[mBEEF] NbMoRuIr5 (Pmm2, #25): N(E) within ~0.2 eV of E_F = 0.460 states/eV per atom
[DFT-PBEsol] LuCo2In (Pmma): magnetic moment per atom = 0.54 μ_B/atom
[PET-MAD-S 1.6 (machine-learned potential)] YHg2Al2 (I4/mmm, #139): G_Hill = 28.58 GPa, Young's modulus (Voigt–Reuss–Hill average) = 77.50 GPa, elastic stiffness c11 = 124.9 GPa, elastic stiffness c12 = 59.62 GPa, elastic stiffness c13 = 76.80 GPa, elastic stiffness c33 = 136.9 GPa
[LAK] Ge3Se2Te (P2/m, #10) (remark: doubtful: it includes the strain energy of another functional's geometry): formation energy per atom = 0.07 eV per atom
[DFT-PBEsol] fcc Fe (Fm-3m, #225), -1.5% strain along the [110] axis, no transverse cell relaxation: magnetic moment per atom = 0.35 μ_B/atom; vs measured: Fe (fcc, Fm-3m): saturation moment per atom = 2.5 μB (film, metastable fcc, epitaxial, high-spin, lattice constant 3.65 A)
[DFT-r2SCAN] MgGeO3 (Pbca, #61) (remark: without LO-TO splitting): highest Γ-point phonon frequency = 920 1/cm; vs measured: highest zone-centre phonon = 903 cm⁻¹ (powder, micro-Raman spectroscopy)
[DFT-PBEsol] VFe2S4 (Cm, #8): cell volume per atom = 13.2 Å^3/atom
[PET-OMat-S (machine-learned potential)] Si2CO6 (C2, #5), +1.5% biaxial strain parallel to (001): cell volume per atom = 10.9 Å^3/atom
[HISS] Fe7InCN (P4_2/mmc, #131) (remark: doubtful: it includes the strain energy of another functional's geometry): ΔE relative to the F-43m configuration = -27.33 meV/atom
[rev-vdW-DF2] Al6Te2Se3S (P3m1, #156), -2% biaxial strain parallel to (0001): hole conductivity effective mass (directional harmonic mean) = 0.319 m₀, energy relative to the unstrained structure = 7.222 meV/atom, mean in-plane stress σ_∥ (positive = tensile) = -2.211 GPa
[TM] UIrGa5 (P4/mmm, #123), ε_[100] = +0.5%, uniaxial: N(E) within ~0.2 eV of E_F = 0.502 states/eV per atom
[PET-MAD-S 1.6 (machine-learned potential)] RbVN2 (Fd-3m, #227), in the unit cell of CsVN2: v_L (polycrystal) = 6.357 km/s, isotropic aggregate V_S = 3.284 km/s, Debye temperature from elastic constants = 417.8 K
[DFT-r2SCAN] Pt7Ni3 (C2/m), no spin: cell volume per atom = 14.0 Å^3/atom
[mBEEF] AuSi4Sb2 (C2/m, #12): N(E) within ~0.2 eV of E_F = 0.299 states/eV per atom
[DFT (LDA)] Hf3Rh2PdAl3 (P-62m, #189): N(E) within ~0.2 eV of E_F = 0.475 states/eV per atom
[DFT-PBEsol] L10 CoPt (P4/mmm, #123), +1.5% biaxial strain parallel to (001): magnetic moment per atom = 1.13 μ_B/atom; vs measured: unstrained CoPt (P4/mmm): net moment = 1.2 μB/atom
[HSE06+D3] 1T-HfSe2 (P-3m1, #164), ε_[0001] = +3%, uniaxial: average lateral strain = -0.057 %
[DFT-r2SCAN] Ir4Co (R-3m, #166): cell volume per atom = 13.7 Å^3/atom
[HISS] ordered Sc4Pt2CuZn0.5Cd0.5 (P2/m, #10), -2.4% biaxial strain parallel to (001): N(E) within ~0.4 eV of E_F = 0.419 states/eV per atom
[PET-OMat-S (machine-learned potential)] CrRu6Sn (P4/mmm, #123): lowest Γ-point phonon frequency excluding acoustic modes (imaginary reported as negative) = 69.22 1/cm
[DFT-HSE06] Hf2Si (I4/mcm, #140): N(E) within ~0.2 eV of E_F = 0.188 states/eV per atom
[DFT-r2SCAN] In2PbC (P6_3/mmc, #194): bulk modulus K = 65 GPa
[r²SCAN+D3(BJ)] ordered Zr0.5Ti0.5S2 (P2/m, #10), +1.5% biaxial strain parallel to (100): cell volume per atom = 21.3 Å^3/atom
[DFT-r2SCAN] BeNa2F4 (I-42m, #121): formation energy per atom = -3.17 eV per atom
[WC] ordered Cs0.25K0.25Na0.5MgAs (I4mm, #107) (remark: doubtful: it includes the strain energy of another functional's geometry): formation energy per atom = -0.70 eV per atom
[vdW-DF2] Fe2GaSi (P4/mmm, #123): magnetic moment per atom = 0.02 μ_B/atom
[ωB97X] Rb2AgRhCl6 (Fm-3m, #225): calculated direct gap E_g,dir = 7.612 eV
[DFT-r2SCAN] Y8Te3 (C2/m), +1% biaxial strain in the (100) plane: N(E) within ~0.4 eV of E_F = 0.953 states/eV per atom, energy relative to the unstrained structure = 2.034 meV/atom, mean in-plane stress σ_∥ (positive = tensile) = 1.037 GPa
[DFT-PBEsol] Zr2Hf4TaMoGe4 (I4mm, #107): bulk modulus K = 145 GPa
[DFT-HSE06] GeS (Amm2, #38), in the unit cell of SnS: calculated direct gap E_g,dir = 1.024 eV, median of the optical transition energies = 3.922 eV; vs measured: unstrained GeS (Pnma): smallest direct gap = 1.7 eV (single crystal, 20 K, photoreflectance)
[DFT-HSE06] NaP3O8 (C2/m, #12): calculated bandgap = 6.80 eV
[PET-OMat-S (machine-learned potential)] Ru5NiAl6 (Cmmm, #65): G_Hill = 101.8 GPa, Young's modulus (Voigt–Reuss–Hill average) = 258.7 GPa, Poisson's ratio ν_H in the Hill approximation = 0.271, v_L (polycrystal) = 6.553 km/s, isotropic aggregate V_S = 3.675 km/s, Debye temperature from elastic constants = 513.6 K